Simulation summary

| Crystal | Symmetry | System | measured | Theory | Remark | Result |
|---|---|---|---|---|---|---|
| W2Mo | P-3m1 | neutral W-on-Mo antisite, 27-atom cell | - | DFT (PBEsol) | - | mean outward shift of the defect site's first shell of neighbours 0.002 Å; largest shift of a host atom 0.003 Å |
| WTaN2(11-20) | P3m1, no. 156 | 7.6 Å thick | - | DFT (PBEsol) | - | work function 3.75 eV |
| In3ScO6 | R3, no. 146 | - | - | SevenNet-0 (machine-learned potential) | - | volume 13.0 Å³ per atom |
| PbSn3Ba4S8 | P1, no. 1 | - | - | HSEsol | doubtful: it includes the strain energy of another functional's geometry | energy of mixing from BaSnS2 and BaPbS2 in the P21/c structure -1.947 meV/atom |
| WMo | Cmmm | (010) surface, 9.0 Å film | - | DFT (PBE) | - | mean distance to the nearest neighbour 2.677 Å; distance between the film's outermost nuclei 6.613 Å; shortest distance between two atoms 2.656 Å |
| Al3Ga2InN6 | P1, no. 1 | neutral nitrogen vacancy (site 1 of 6), 24-atom host supercell | - | r2SCAN meta-GGA | - | mean outward shift of the defect site's first shell of neighbours -0.059 Å; largest shift of a host atom 0.095 Å |
| GaCuS2 | P4/mmm, no. 123 | neutral sulfur-on-copper antisite, 32-atom simulation cell, with respect to the elemental phases | - | DFT (PBE) | doubtful: it includes the strain energy of another functional's geometry | formation energy 1.55 eV |
| AlScYN3 | P3m1, no. 156 | neutral lithium in an interstitial position, 24-atom host supercell | - | WC | - | calculated widest gap near the Fermi level 0.264 eV; calculated gap between filled and empty levels 0.000 eV |
| BaCu2As2 | I4/mmm | (100) surface, 8.4 Å film | - | rev-vdW-DF2 | - | work function 4.31 eV |
| CuBS2 | I-42d, no. 122 | chlorine at the sulfur position, substitution level 1/16 | - | DFT (PBE) | doubtful | net spin moment of the cell 0.333 μB; largest spin moment on one atom 0.044 μB |
| monoclinic MoTe2 | - | - | formation enthalpy -84 kJ/mol, or -0.2902 eV/atom (powder, 298.15 K, quoted from O'Hare and Hope) | SevenNet-l3i5 (machine-learned potential) | doubtful: it includes the strain energy of another functional's geometry | formation energy -0.25 eV per atom |
| ZnLiPS4(100) | I-4, no. 82 | 14.3 Å thick | - | DFT (PBEsol) | - | electron affinity 3.75 eV |
| Al2Ga2InAs5(11-20) | R3m, no. 160 | 4.0 Å thick | - | DFT-LDA | - | ionization potential 5.54 eV |
| Si2CO2 | I-4m2 | sheet, 1 layer | - | HSE06@PBE | - | calculated smallest direct gap 4.063 eV |
| Ti2HfN3 | P2/m, no. 10 | sulfur at the nitrogen position (site 4 of 4), substitution level 1/12 | - | DFT (PBE) | - | density of states within about 0.4 eV of the Fermi level 0.422 states/eV per atom |
| ScHfZr3AlN2 | P3m1 | - | - | DFT (PBE) | - | density of states within about 0.4 eV of the Fermi level 0.651 states/eV per atom |